Simulation summary

[r²SCAN] ScZrTcRu (F-43m): B0 = 165 GPa
[an optimally tuned hybrid] HoScO3 (Pnma) (remark: 4f levels left out): calculated VBM–CBM gap = 7.17 eV; vs experimental value: HoScO3 (Pnma): optical gap = 5.95 eV (extrapolated as a direct gap, at an unstated temperature, by spectroscopic ellipsometry, on a film)
[r²SCAN] CuCo2S4 (Fd-3m): calculated VBM–CBM gap = 0.00 eV; vs experimental value: band gap = 0 eV (a metal, no gap)
[r²SCAN] Co7Ni2 (P-31m): magnetic moment = 1.58 μB per atom
[phonons at Γ and the response to a field (r2SCAN)] Cu2SiS3 (Cmc2_1): static dielectric constant used in AMSET = 9.6, effective polar phonon energy = 50 meV
[a thermal average over PBEsol's bands (fitted to HSE06's)] Cs3AgSe2 (R-3c): m*_cond (electrons) = 0.38 mₑ
[r²SCAN] VWB2 (Amm2): spin polarization P of the electric current (P < 0 for minority spin) = 0.00 %, lowest Drude plasma frequency in any crystal direction = 4.93 eV, largest principal plasma frequency = 6.20 eV, ρλ figure of merit = 8.7 10⁻¹⁶ Ω m², ρ0λ along the optimal transport axis = 7.5 10⁻¹⁶ Ω m², resistivity times electron mean free path along the axis where the product is largest = 11.5 10⁻¹⁶ Ω m²
[r²SCAN] ZrMn2 (P63/mmc): maximum local moment m_max = 3.42 μ_B, μ0M = 0.00 T, spin polarization ratio at the Fermi energy (absolute value) = 0.00 %, energy advantage of parallel spin alignment over the best alternative arrangement = -149 meV per magnetic atom